Calculations on MoPt$_{5}$ (space group Cmmm) with r2SCAN (remark: without LO-TO splitting) yield a highest zone-center phonon of 194 cm⁻¹.
With PET-OMAD-S (machine-learned potential), we obtain for IrRu3 (space group P63/mmc) an elastic constant C44 of 168.8 GPa, a highest zone-centre vibration of the computed cell of 247.5 cm⁻¹, an energy of mixing from Ru and Ir in the P63/mmc structure of -55.66 meV/atom, a Poisson's ratio (Hill average) of 0.256, a longitudinal speed of sound in a polycrystal of 6.265 km/s and a transverse speed of sound in a polycrystal of 3.586 km/s.
With vdW-DF, we obtain for ZrS$_{2}$ (space group R-3m) (remark: without LO-TO splitting) a highest zone-center phonon of 309 cm⁻¹. In experiments on ZrS2 (1T trigonal, P-3m1), the highest zone-centre phonon is 334 cm⁻¹ (300 K, micro-Raman spectroscopy).
With r2SCAN+SOC, we obtain for Ti$_{4}$N$_{4}$At$_{3}$Br (space group Fmm2) (remark: doubtful: it includes the strain energy of another functional's geometry) a formation energy of -1.31 eV per atom.
With EAM (force field), we obtain for TiCuAl$_{4}$ (space group I4/mmm) an elastic constant C11 of 50.15 GPa, an elastic constant C12 of 65.62 GPa, an elastic constant C13 of 68.83 GPa, an elastic constant C33 of 134.3 GPa and an elastic constant C44 of 23.74 GPa.
Calculations on CCl$_{2}$F$_{2}$ (space group Fdd2) (at 6 GPa) with rVV10 yield a lowest optical phonon at the zone centre (negative if imaginary) of -37.10 cm⁻¹.
Calculations on CoPt2Ni (space group P4/mmm) with r2SCAN yield a magnetic moment of 0.96 μB per atom.
Calculations on La$_{3}$YO (space group Pm-3m) (on the lattice of La3InO) with HSE06 (remark: doubtful) yield a density of states within about 0.2 eV of the Fermi level of 0.679 states/eV per atom.
Calculations on RbYSSe (space group R3m) with HSE06 yield a computed band gap of 2.97 eV.
With LDA, we obtain for Hf$_{3}$Se$_{2}$ (space group I4/mmm) a lowest optical phonon at the zone centre (negative if imaginary) of 73.03 cm⁻¹.
Calculations on ReO$_{3}$ (space group P4/mmm) with r2SCAN yield a resistivity from phonons at 300 K (in the basal plane) of 5.942 μΩ cm, a resistivity from phonons at 300 K (along c) of 5.955 μΩ cm, an electron-phonon coupling constant λ of 0.232 and an electrons' mean free path at 300 K of 22.96 nm. As measured, ReO3 (Pm-3m) has a resistivity of 9.2 μΩ cm (295 K) and a resistivity of 6.95 μΩ cm (300 K).
With r2SCAN, we obtain for Pb$_{6}$ZnS$_{2}$Se$_{5}$ (space group R3m) (remark: without LO-TO splitting) a highest zone-center phonon of 255 cm⁻¹.
With PET-MAD-S 1.6 (machine-learned potential), we obtain for SrLaIr (space group P3m1) a volume of 36.3 Å³ per atom.
Calculations on Ba2N2Cl (space group C2/c) with r2SCAN+SOC (remark: doubtful: it includes the strain energy of another functional's geometry) yield a formation energy of -1.44 eV per atom.
Calculations on ordered Cd$_{0.5}$Hg$_{0.5}$Se$_{0.5}$Te$_{0.5}$ (space group Pm) (-1.6% uniaxial strain along [001]) with Stillinger-Weber (force field) yield an energy relative to the unstrained cell of 1.283 meV/atom and a uniaxial stress, positive in tension of -0.818 GPa.
With LDA+U, we obtain for Ca2MoO5 (space group C2) (remark: doubtful) an electron effective mass of 3.04 electron masses.